Calculated properties

MoRhCu$_{2}$ (space group P4/mmm, No. 123) / PBEsol / average DOS within approximately ±0.2 eV of the Fermi level 1.180 states/eV per atom / avg. Fermi velocity v$_{F}$ 2.956 10⁵ m/s / orientationally averaged unscreened plasma frequency 5.410 eV / free-carrier plasma energy in the ab plane 5.881 eV / Drude plasma energy ħω_p along the c axis 4.316 eV / bulk resistivity × MFP, directional mean 6.460 10⁻¹⁶ Ω m²
SrCa$_{3}$Cu (space group Pm$\bar{3}$m, No. 221) / PBEsol (remark: doubtful) / average DOS within approximately ±0.2 eV of the Fermi level 1.168 states/eV per atom
B19 TiPt / HISS / average DOS within approximately ±0.2 eV of the Fermi level 0.636 states/eV per atom / avg. Fermi velocity v$_{F}$ 4.485 10⁵ m/s
eta-AuSn$_{4}$ (space group Ccce, No. 68) / AM05 / average DOS within approximately ±0.2 eV of the Fermi level 0.450 states/eV per atom
V$_{2}$Al$_{3}$ (space group P4/m, No. 83) / r2SCAN / average DOS within approximately ±0.2 eV of the Fermi level 0.612 states/eV per atom
HfMoS$_{3}$Te (space group P3m1, No. 156) / HSE06 / average DOS within approximately ±0.2 eV of the Fermi level 0.226 states/eV per atom
CuHf$_{3}$N$_{4}$ (space group Pm$\bar{3}$m, No. 221) / BEEF-vdW / average DOS within approximately ±0.2 eV of the Fermi level 0.300 states/eV per atom / Hill-averaged shear modulus G$_{H}$ 138.7 GPa / VRH Young's modulus 350.7 GPa / stiffness matrix element C11 468.6 GPa / stiffness matrix element C12 137.6 GPa / stiffness matrix element C44 123.2 GPa
TaN (space group P-62m), at 8 GPa / vdW-DF3-opt2 / average DOS within approximately ±0.2 eV of the Fermi level 0.095 states/eV per atom
BaIrCuZn (space group R3m, No. 160) / PBEsol+U / average DOS within approximately ±0.2 eV of the Fermi level 0.489 states/eV per atom / avg. Fermi velocity v$_{F}$ 4.530 10⁵ m/s
Sn$_{7}$C (space group P$\bar{4}$3m, No. 215) / r2SCAN+rVV10 / average DOS within approximately ±0.2 eV of the Fermi level 0.279 states/eV per atom
TiCu$_{2}$Si (space group P4/mmm, No. 123) / rev-vdW-DF2 / average DOS within approximately ±0.2 eV of the Fermi level 0.615 states/eV per atom / avg. Fermi velocity v$_{F}$ 3.546 10⁵ m/s
ScInBiO$_{2}$ (space group I4mm, No. 107), +2.4% biaxial strain in the (001) plane / rMS-RPBEl / average DOS within approximately ±0.2 eV of the Fermi level 0.232 states/eV per atom / strain energy E$_{s}$ 10.31 meV/atom / mean in-plane stress σ$_{∥}$ (positive = tensile) 3.854 GPa
VGe2 (space group I4/mmm) / LDA / average DOS within approximately ±0.2 eV of the Fermi level 0.416 states/eV per atom / avg. Fermi velocity v$_{F}$ 4.902 10⁵ m/s
Mg4LaAg (space group P4/mmm) / WC (remark: doubtful) / average DOS within approximately ±0.2 eV of the Fermi level 0.587 states/eV per atom
Mn$_{3}$BiI$_{3}$ (space group Pm, No. 6), on the lattice of Zn3BiI3 / PBEsol / average DOS within approximately ±0.2 eV of the Fermi level 0.851 states/eV per atom / near-E$_{F}$ spin polarization -84.34 % / maximum local spin moment 4.255 μ_B
Pd$_{4}$AgAl$_{5}$ (space group P4/mmm, No. 123) / HSE03 / average DOS within approximately ±0.2 eV of the Fermi level 0.266 states/eV per atom
HfSi4C3Ge2 (space group Cm) / LDA / average DOS within approximately ±0.2 eV of the Fermi level 0.199 states/eV per atom
gamma′-trinickel aluminide, +2.4% biaxial strain in the (110) plane / HISS / average DOS within approximately ±0.2 eV of the Fermi level 0.230 states/eV per atom / near-E$_{F}$ spin polarization 22.54 % / maximum local spin moment 0.579 μ_B / strain energy E$_{s}$ 14.17 meV/atom / mean in-plane stress σ$_{∥}$ (positive = tensile) 7.920 GPa [experimental value: unstrained Ni3Al (cubic Cu3Au type (L1_2), Pm-3m): ordered moment 0.075 μB (for Ni, magnetisation)]
Ti$_{4}$MoIr$_{3}$ (space group I4/mmm, No. 139) / PBEsol / average DOS within approximately ±0.2 eV of the Fermi level 0.535 states/eV per atom / Hill-averaged shear modulus G$_{H}$ 83.59 GPa / VRH Young's modulus 224.4 GPa / stiffness matrix element C11 370.3 GPa / stiffness matrix element C12 163.2 GPa / stiffness matrix element C13 166.3 GPa
Cd$_{4}$Al (space group Immm, No. 71) / r2SCAN (remark: doubtful) / average DOS within approximately ±0.2 eV of the Fermi level 0.311 states/eV per atom
HfTiGe (space group I4/mmm, No. 139) / r2SCAN+rVV10 / average DOS within approximately ±0.2 eV of the Fermi level 0.839 states/eV per atom
Nb$_{2}$Pd$_{3}$ (space group Immm, No. 71), -1.5% uniaxial strain along [010] / HSEsol+SOC / average DOS within approximately ±0.2 eV of the Fermi level 0.566 states/eV per atom
Sc$_{2}$TiAlC (space group P4/mmm, No. 123) / r2SCAN+SOC / average DOS within approximately ±0.2 eV of the Fermi level 0.459 states/eV per atom
Sr$_{2}$CuN$_{2}$ (space group I4/mmm, No. 139) / OFR2 / average DOS within approximately ±0.2 eV of the Fermi level 0.762 states/eV per atom
RbSr2Ca3 (space group P4/mmm) / r2SCAN / average DOS within approximately ±0.2 eV of the Fermi level 1.095 states/eV per atom
titanium(II) selenide (space group P$\bar{6}$m2, No. 187) / r2SCAN+rVV10 / average DOS within approximately ±0.2 eV of the Fermi level 0.192 states/eV per atom / avg. Fermi velocity v$_{F}$ 2.235 10⁵ m/s
Mg$_{5}$Y (space group Cmmm, No. 65) / LDA / average DOS within approximately ±0.2 eV of the Fermi level 0.620 states/eV per atom
yttrium nickel borocarbide (space group I4/mmm, No. 139), +1.2% biaxial strain in the (100) plane / LDA / average DOS within approximately ±0.2 eV of the Fermi level 0.517 states/eV per atom
AgInSn (space group Amm2, No. 38) / HISS / average DOS within approximately ±0.2 eV of the Fermi level 0.393 states/eV per atom / avg. Fermi velocity v$_{F}$ 10.18 10⁵ m/s
Y$_{2}$Cu$_{3}$In (space group Cm, No. 8) / r2SCAN+SOC / average DOS within approximately ±0.2 eV of the Fermi level 0.549 states/eV per atom
TiCuGaAl (space group Pmmm, No. 47) / HSE06 / average DOS within approximately ±0.2 eV of the Fermi level 0.315 states/eV per atom / avg. Fermi velocity v$_{F}$ 6.181 10⁵ m/s / Hill-averaged shear modulus G$_{H}$ 77.43 GPa / VRH Young's modulus 192.3 GPa / Poisson's ratio (Voigt–Reuss–Hill average) 0.242 / polycrystalline P-wave velocity 6.175 km s⁻¹
C16 Zr$_{2}$Ni (space group I4/mcm, No. 140) / HSE06 / average DOS within approximately ±0.2 eV of the Fermi level 0.632 states/eV per atom